With r2SCAN, we obtain for a neutral Cu-on-Ni antisite in NiCu4 (I4/mmm) (25-atom cell) a density of states within about 0.4 eV of the Fermi level of 0.502 states/eV per atom.
With B1WC, we obtain for La$_{3}$MnGaS$_{7}$ (P6$_{3}$, hexagonal) (remark: not the ground state) a calculated band gap of 2.5 eV.
Calculations on a neutral Zr-on-Zn antisite in Zr2RuZn3 (R-3m) (24-atom cell) with r²SCAN+SOC yield a density of states within about 0.4 eV of the Fermi level of 0.787 states/eV per atom.
With PBEsol, we obtain for Ra$_{2}$ScPtO$_{6}$ (Fm-3m, cubic) a density of states within about 0.4 eV of the Fermi level of 0.539 states/eV per atom.
With PBEsol, we obtain for ordered Cd$_{1.5}$Hg$_{2.5}$BeSTe$_{4}$ (Pm, monoclinic) a formation energy of -0.2 eV per atom.
Calculations on I on the Se site in AgAlSnSe$_{4}$ (I-4, tetragonal) (1 in 20) with r2SCAN yield a net spin moment of the cell of 1 μB and a largest spin moment on one atom of 0.191 μB.
Calculations on the (101) surface of Ga2SnBi2 (I4/mmm) (11.2 Å film) with PBEsol+D3 yield a work function of 4.1 eV.
With optB88-vdW, we obtain for the (001) facet of Ag$_{8}$Al (I4/mmm, tetragonal) (6.1 Å film) (remark: doubtful: it includes the strain energy of another functional's geometry) a surface energy of 1.2 J/m².
Calculations on TiIr (Cmcm, orthorhombic) with SevenNet-l3i5 (machine-learned potential) yield a bulk modulus of 227 GPa.
When Ni3V2O8 (Cmce) is measured, the band gap is 2.35 eV (Kagome staircase, commensurate antiferromagnetic state, single crystal, 1.6 K, optical absorption) and the ordered moment is 2.28 μB (single crystal, for Ni, 0.1 K, single-crystal neutron diffraction). Calculations on Ni3V2O8 (Cmce) with HSE06 yield a calculated widest gap near the Fermi level of 3.679 eV, a calculated gap between filled and empty levels of 3.679 eV and a largest spin moment on one atom of 1.734 μB.
Calculations on Ca$_{5}$MgSe$_{6}$ (P-62m, hexagonal) with MS1 yield a calculated band gap of 3.0 eV.
Calculations on Sr$_{3}$SeTe$_{2}$ (Immm, orthorhombic) with mBEEF (remark: doubtful) yield a mean electron effective mass of 0.40 electron masses.
With HSE06, we obtain for the neutral Rh vacancy in a sheet of GeRhTe$_{3}$ (30-atom cell, from the pure elements) (remark: doubtful: it includes the strain energy of another functional's geometry) a formation energy of 4.1 eV.
With HSE06, we obtain for BaCuBSe$_{3}$ (C2/m, monoclinic) a shortest distance between two atoms of 1.921 Å.
With WC, we obtain for Ti$_{10}$Ga$_{6}$N (P-31m, trigonal) a density of states within about 0.4 eV of the Fermi level of 0.932 states/eV per atom.
Calculations on the (100) facet of Ta$_{2}$Si (Pnma, orthorhombic) (6.7 Å film) with r2SCAN yield a mean distance to the nearest neighbour of 2.560 Å, a distance between the film's outermost nuclei of 5.382 Å and a shortest distance between two atoms of 2.498 Å.
Calculations on Ni$_{12}$ZnSb$_{3}$ (P4/mmm, tetragonal) with SevenNet-0 (machine-learned potential) yield a bulk modulus of 183 GPa.
With PBEsol, we obtain for Cs2WOBr2Cl3 (Fmm2) a formation energy of -1.6 eV per atom.
With r2SCAN, we obtain for YSi$_{2}$TaO$_{8}$ (I-4m2, tetragonal) a hole mass (harmonic mean over directions) of 2.464 m_e.
With PBEsol, we obtain for Ag substituting for Rh in VRh3 (Pm-3m) (1 in 24) a substitution energy of 1.5 eV.
With r²SCAN+SOC, we obtain for Rh substituting for Ca in cubic CaSiO3 perovskite (Pm-3m) (1 in 8) a calculated widest gap near the Fermi level of 2.761 eV and a calculated gap between filled and empty levels of 1.164 eV.
Calculations on GaBNP (P3m1) with HSE12s+SOC yield a calculated band gap of 1.4 eV.
With PBEsol, we obtain for Ni$_{6}$Au$_{2}$SnPb$_{11}$ (Pm, monoclinic) a formation energy of 0.0 eV per atom.
Calculations on Sb substituting for S in beta-GaS (P63/mmc) (1 in 16) with r²SCAN+D3(BJ) yield a lattice constant a of 3.605 Å, a lattice constant c of 15.64 Å, a mean distance from the doped site to its 3 nearest neighbours of 2.607 Å and a change in volume per atom of 2.283 %.